DFT results

wurtzite cadmium telluride by bond-order (force field) → V/N 34.1 Å³/atom [expt.: CdTe (F-43m): volume 34.01 Å³/atom (diffraction)]
orthorhombic PbHf (Cmcm) by r2SCAN meta-GGA → V/N 23.5 Å³/atom